Hf2TiSiO8 (I-4m2) / AM05 / atomic volume 11.3 A^3/atom
Fe4Ni (#69) / PET-OMat-S (machine-learned potential) (remark: without LO-TO splitting) / highest Γ-point phonon frequency 295 cm⁻¹
Cs2F6HgMo (#225) / DFT (PBE) / max. atomic spin moment m_s 1.083 μB
HfWTi2O8 (Cm) / DFT (r2SCAN) / atomic volume 12.8 A^3/atom
AlB2-type B2Ta / PET-OMat-S (machine-learned potential) / lowest zone-centre optic mode frequency (negative when imaginary) 394.4 cm⁻¹
Cd2MgTe4Zn (#6) / PET-OMAD-S (machine-learned potential) / bulk modulus B 41 GPa
NiHgF3 (Pm-3m) / DFT (PBEsol) / density of states within about 0.2 eV of the Fermi energy 0.521 states/eV per atom / spin polarization near E_F -11.17 % / max. atomic spin moment m_s 1.675 μB
MgZn5O6 (P3m1), +1.6% biaxial strain in the (10-10) plane / MACE-MPA-0+D3(BJ) (machine-learned potential) / atomic volume 12.3 A^3/atom
CdHgSe2 (#115), under 4 GPa / vdW-DF-cx / atomic volume 27.1 A^3/atom
N2RuZr (#164) / DFT (PBEsol) / density of states within about 0.2 eV of the Fermi energy 0.658 states/eV per atom
In2TeSe, sheet, +2% biaxial strain in its plane / DFT (PBEsol) / hole conductivity effective mass (directional harmonic mean) 0.708 m₀ / strain-induced change in total energy 4.366 meV atom⁻¹ / mean in-plane stress (σ_xx + σ_yy)/2 (negative in compression) 0.603 N/m
BaCa2O9Ti3 (#65), under 4.5 GPa / DFT (LDA) / atomic volume 11.2 A^3/atom
rocksalt NY / B3LYP / calculated direct gap E_g,dir 2.078 eV; vs experiment: smallest direct gap 1.45 eV (powder, optical absorption edge)
MoS4W (#160), +3% strain applied along the [11-20] axis / GFN1-xTB (tight binding) (remark: doubtful: it relaxed to a cell whose proportions differ from the given one's by over 8%) / calculated direct gap E_g,dir 1.056 eV; vs experiment: unstrained MoS4W (alloy, P63/mmc): smallest direct gap 1.92 eV (80 K, reflectance)
TiNbS4 (I41/a) / DFT (PBEsol) / energy difference ΔE with respect to the R-3m phase -10.07 meV atom⁻¹
Cd3Se2Te (#156), (0001) in-plane biaxial strain of +3% / DFT (PBEsol) / lowest zone-centre optic mode frequency (negative when imaginary) 28.05 cm⁻¹